Simulation summary

HfCuAl2 (P4/mmm) by DFT (r2SCAN) -> average volume per atom 15.8 Å3/atom
Sb2OSeS (P1) by hybrid DFT (HSE06) (remark: doubtful: the cells may differ in a second way, such as a distortion that only some of them made, so their differences needn't come from the stated change) -> average volume per atom 25.5 Å3/atom
Ag2InGaSeTe3 (P1, triclinic), at 4 GPa by DFT (LDA) -> average volume per atom 27.5 Å3/atom
intermetallic Ag4In (I4/m, tetragonal) by hybrid DFT (HSE06) -> average volume per atom 18.5 Å3/atom
lead diiodide (Cmc21, orthorhombic) by DFT (LDA) -> average volume per atom 39.1 Å3/atom; vs expt.: PbI2 (R-3m): volume 41.84 Å³/atom (diffraction)
GeBiTe2Se (C2, monoclinic), -1% biaxial strain in the (001) plane by rVV10 -> average volume per atom 32.7 Å3/atom
intermetallic PtAg3 (Pm-3m, cubic), +2% uniaxial strain along [111] by DFT (r2SCAN) -> average volume per atom 16.8 Å3/atom
Rb2NaAsBr2Cl4 (I4/mmm) by r2SCAN+rVV10 -> average volume per atom 28.9 Å3/atom
ZrRh2Li (P4/mmm) by hybrid DFT (HSE06) -> average volume per atom 14.8 Å3/atom
RbLiCd3O4 (rubidium lithium cadmium oxide) (Cm, monoclinic), +1% uniaxial strain along [010] by MACE-MPA-0 (machine-learned potential) -> average volume per atom 16.5 Å3/atom
Rb2NaRhH6 (rubidium sodium rhodium hydride) (P-3m1, trigonal) by hybrid DFT (HSE06) -> average volume per atom 18.1 Å3/atom
Sn2Pt2S4TeSe3 (Cm) by r2SCAN+D3(BJ) -> average volume per atom 23.4 Å3/atom
BaAg2SnS2Se2 (C2, monoclinic), -2% biaxial strain in the (001) plane by DFT (r2SCAN) -> average volume per atom 26.4 Å3/atom
magnesium acetylide (P42/mnm, tetragonal), -0.8% biaxial strain in the (110) plane by DFT (r2SCAN) -> average volume per atom 12.6 Å3/atom
MgHg3ZnTe5 (R3m) by r2SCAN+SOC -> average volume per atom 33.6 Å3/atom
V4C3 (vanadium carbide) (Cmmm, orthorhombic) by GFN1-xTB (tight binding) -> average volume per atom 9.7 Å3/atom